Calculations on the (101̄0) hexagonal La₃HfBi₅ surface (space group P6₃/mcm, #193) (La-terminated, with Bi beneath) with r2SCAN+rVV10 yield an isotropic surface stress f (tensile positive) of 0.5 N/m.
With r2SCAN, we obtain for the (110) orthorhombic Ag₂CdGeS₄ surface (space group Pna2₁, #33) (S-terminated, with Ag₃GeS beneath) a change in distance of the outermost S atoms from the slab midplane on relaxation of 0.32 Å.
Calculations on a missing Pb atom (VPb) in monoclinic lead titanate (PbTiO₃) (space group C2/c, #15) with r2SCAN with HSE06 band edges (remark: further charges may be stable) yield an unpaired-spin count for q = +2 of 2 and an unpaired-spin count for q = -2 of 0.00.
Calculations on the H interstitial (Hᵢ) in tetragonal CuIn₃P₂Te₂ (space group P4̄m2, #115) with r2SCAN+rVV10 with HSE06 band edges yield a trap level Et − Ev (-/+) of 0.51 eV and a trap depth Ec − Et (-/+) of 0.30 eV.
With r2SCAN, we obtain for the (001) orthorhombic Ti₄NiC₂ surface (space group Cmcm, #63) (Ti-terminated, with C beneath and, on the other side, TiNi-terminated, with Ti beneath) a mean surface energy γ of 2.44 J/m2 and a mean surface stress (fxx + fyy)/2 (tension positive) of 2.3 N/m.
With r2SCAN, we obtain for the Ba–Sr antisite pair in tetragonal BST50 (BaSrTi₂O₆) (space group I4mm, #107) (charge: 0) a formation energy of a pair of neighbouring anti-site defects of -0.14 eV.
Calculations on a missing O atom (VO) in orthorhombic Al₄SnO₇ (space group Pmn2₁, #31) (site 4b at 0.15 0.2 0.66) with DD-RSH-CAM (remark: further charges may be stable) yield a trap level Et − Ev (0/2+) of 3.64 eV and a trap depth Ec − Et (0/2+) of 2.57 eV.
With r2SCAN, we obtain for C15 YbIr₂ a cell volume per atom of 18 Å³ per atom. Experimentally, it has a volume of 17.42 Å³/atom (diffraction).
With r2SCAN with HSE06 band edges, we obtain for Al on Ge's site in CuGeAsS (space group R3m) a trap level Et − Ev (-/0) of 0.07 eV and a trap depth Ec − Et (-/0) of 0.32 eV.
Calculations on substitutional Sn next to the Si self-interstitial (Sn_Si–Siᵢ) in diamond cubic silicon (space group Fd3̄m, #227) with HSE06 yield a metastable trap level Et − Ev (+/2+) of 0.74 eV, a metastable trap depth Ec − Et (+/2+) of 0.41 eV, a metastable trap level Et − Ev (0/+) of 0.73 eV and a metastable trap depth Ec − Et (0/+) of 0.41 eV.
Calculations on Cd4Te2SeS (space group I-42m) with r2SCAN+rVV10 with HSE06 band edges yield a Fermi-level limit for hole doping measured upward from the top of the valence band of -0.20 eV and an n-type doping limit below the CBM of -0.70 eV.
With r2SCAN+rVV10 with HSE06 band edges, we obtain for V on Zn's site in Ba2ZnSb2 (space group Ibam) (in the growth that favours it most) a midgap formation energy of 0.76 eV.
With r2SCAN with HSE06 band edges, we obtain for Be replacing B (BeB) in orthorhombic bismuth triborate (site 4a at 0.0 0.82 0.08, in the growth that favours it most) (remark: further charges may be stable) a defect formation energy at the valence band maximum (q = +1) of 1.57 eV, a defect formation energy at the valence band maximum (q = 0) of 1.36 eV and a defect formation energy at the valence band maximum (q = -1) of 2.37 eV.
Calculations on the (010) surface of TaVO4 (space group P2/c) (ending in 2 O over V, from the bulk band edges) with r2SCAN+U yield an E_vac − E_CBM of 4.1 eV.
With r2SCAN, we obtain for a dilute Al solute in Sc3Mg2In (space group P-3m1) (remark: it replaces In) a solution energy referenced to the solute chemical potential at saturation of 0.05 eV and a relaxation volume ΔV_rel of -6.4 Å³ per solute atom.
With r2SCAN+U, we obtain for the (01-12) surface of MnPtF6 (space group R-3) (ending in F over 2 F) a local magnetic moment of the topmost Mn atoms of 4.15 Bohr magnetons.